First-principles data

HT-clinoenstatite magnesium metasilicate was studied in HSE06@PBE, where its calculated energy gap equals 6.71 eV. In the lab, MgSiO3 (enstatite, Pbca) shows a band gap of 8.8 eV (300 K, normal-incidence specular reflectance).
rhombohedral CoNiO6Ti2 in R3, rhombohedral was studied in LAK, where its calculated energy gap equals 0.00 eV.
Within GW (G₀W₀@PBEsol), Pb2SnTiO6 in R3m is found to have a calculated energy gap of 3.62 eV.
rhombohedral CaMgO2 in R-3m, rhombohedral (+1% biaxial strain in the (11-20) plane) was studied in GGA-PBE, where its calculated energy gap equals 3.96 eV.
monoclinic nickel tungstate in P2/c, monoclinic (spins alternating (100) planes) was studied in GGA-PBE, where its calculated energy gap equals 1.12 eV. When NiWO4 (monoclinic wolframite, P2/c) is measured, the band gap is 3.0 eV (powder, 300 K, optical absorption).
Within GGA-PBEsol, rhombohedral ordered Mg0.5Zn0.5O in R-3m, rhombohedral is found to have a calculated energy gap of 2.60 eV. Experimentally, Mg0.5Zn0.5O (alloy) has a band gap of 4.5 eV (film, metastable solid solution).
An atomically thin sheet of SSeW was studied in HSEsol, where its calculated energy gap equals 2.39 eV.
tetragonal LaMn2Si2 in I4/mmm, tetragonal (+3% biaxial strain in the (001) plane, other dimensions held) was studied in GGA-PBEsol, where its calculated energy gap equals 0.00 eV.
Within r²SCAN, Pb2SnNbO6 in P4/mmm (at 5 GPa) is found to have a calculated energy gap of 0.00 eV.
Within revPBE, V6SiAs in Pm-3 is found to have a calculated energy gap of 0.00 eV.
orthorhombic HgSe3Zn2 in Immm, orthorhombic (at 5 GPa) was studied in GGA-PBEsol, where its calculated energy gap equals 0.00 eV.
Within GGA-PBEsol, CuPt-ordered In0.5Ga0.5Sb (-2% biaxial strain in the (11-20) plane) is found to have a calculated energy gap of 0.00 eV. Experiment gives unstrained In0.5Ga0.5Sb (alloy, F-43m) a band gap of 0.43 eV.
tetragonal zirconium silicate in P-421m, tetragonal (on the lattice of GeSiO4) was studied in PBE0@PBE, where its calculated energy gap equals 5.69 eV. When unstrained ZrSiO4 (I41/amd) is measured, the band gap is 7.1 eV (estimate from synchrotron-excited luminescence spectra).
Within GGA-PBEsol, 4H-barium manganite (+3% biaxial strain in the (11-20) plane, other dimensions held) (remark: not the ground state) is found to have a calculated energy gap of 0.51 eV.
Within PBEsol+D3, orthorhombic AsBrCaMg in Pmm2, orthorhombic (at 2 GPa) is found to have a calculated energy gap of 0.00 eV.
Within GGA-PBE, Pb6HgZnSe8 in P2/m (-1.2% biaxial strain in the (001) plane) is found to have a calculated energy gap of 0.65 eV.
Within r2SCAN+rVV10, inverse Heusler Mn2CoAl in F-43m is found to have a calculated energy gap of 0.00 eV.
Within PW91, WN in F-43m is found to have a calculated energy gap of 0.00 eV.
monoclinic Ge3N8SiSn2 in C2/m, monoclinic (+0.8% uniaxial strain along [100]) was studied in HSE06@PBE, where its calculated energy gap equals 2.13 eV.
rhombohedral AlGaNP in R3m, rhombohedral (at 2.5 GPa) was studied in r2SCAN+D4, where its calculated energy gap equals 0.00 eV.
An atomically thin sheet of ordered WS0.5Se1.5 was studied in GGA-PBEsol, where its calculated energy gap equals 1.69 eV.
Within WC, K4I3Cl in Pm-3m is found to have a calculated energy gap of 4.00 eV.
InGa2AlP4 in P-4m2 was studied in HSE, where its calculated energy gap equals 2.12 eV.
tetragonal PPtSiZr in P4/nmm, tetragonal was studied in optB88-vdW, where its calculated energy gap equals 0.00 eV.
Within PBE+D3(BJ), orthorhombic As2B4NP in Pmm2, orthorhombic (at 1.5 GPa) is found to have a calculated energy gap of 0.00 eV.
Within optB86b-vdW, rock salt scandium nitride is found to have a calculated energy gap of 0.00 eV. Measurements on it find a band gap of 0.9 eV.
hexagonal BePbS2 in P-6m2, hexagonal was studied in rVV10, where its calculated energy gap equals 1.01 eV.
monoclinic ordered Ge0.125Si0.875 in Cm, monoclinic (at 0.5 GPa) was studied in HSE, where its calculated energy gap equals 1.15 eV.
trigonal Ga2InP2Sb in P3m1, trigonal was studied in HSEsol, where its calculated energy gap equals 0.00 eV.
hexagonal Cs5NaSe3 in P-62m, hexagonal was studied in GGA-PBEsol, where its calculated energy gap equals 1.14 eV.
monoclinic Se3SiZn in Cm, monoclinic was studied in DFT-LDA, where its calculated energy gap equals 0.33 eV.
Within GW (G₀W₀@PBE), ZnSiN2 in P3m1 is found to have a calculated energy gap of 1.74 eV.